Calculated properties

| crystal | space group | case | theory | ionization potential [eV] | experiment |
|---|---|---|---|---|---|
| Hg$_{4}$ZnSe$_{5}$ | R3m, rhombohedral | (11-20) surface plane, d$_{slab}$ = 8.7 Å | DFT-PBE | 5.4 | - |
| Zr$_{2}$S$_{2}$TeSe | - | ultrathin sheet | DFT-HSE06 | 5.7 | - |
| Ge | - | (111) surface plane, 10.0-Å-thick slab passivated with hydrogen | DFT-PBEsol | 4.5 | - |
| Si$_{2}$CGe | Cm, monoclinic | (010) surface plane, d$_{slab}$ = 6.8 Å | DFT-PBEsol | 5.0 | - |
| CuPt-ordered InGaAs$_{2}$ | - | (11-20) surface plane, d$_{slab}$ = 10.6 Å | HSEsol | 5.3 | - |
| RbAlO2 | Pna21 | (010) surface, 4.0 Å film | DFT-PBE | 4.2 | - |
| ZrSnS$_{4}$ | P2/m, monoclinic | ultrathin sheet, number of layers: 2 | DFT (LDA) | 6.7 | - |
| CsPbBr$_{3}$ | I4/mcm, tetragonal | (100) surface plane, d$_{slab}$ = 4.0 Å | DFT (LDA) | 5.9 | CsPbBr3 (Pnma): ionisation energy = 5.8 eV (film) |
| iridarsenite (IrAs$_{2}$) | - | (010) surface plane, d$_{slab}$ = 6.1 Å | HSE06@PBE | 5.3 | - |
| MgZnTe2 | P3m1 | (11-20) surface, 8.8 Å film | DFT-r2SCAN | 5.9 | - |
| wurtzite InAs | - | (10-10) surface plane, d$_{slab}$ = 18.7 Å | PBE0+D3(BJ) | 5.5 | InAs (F-43m): ionisation energy = 5.3 eV (photoemission threshold) |
| MoWTe$_{4}$ | - | ultrathin sheet | DFT-PBEsol | 4.8 | - |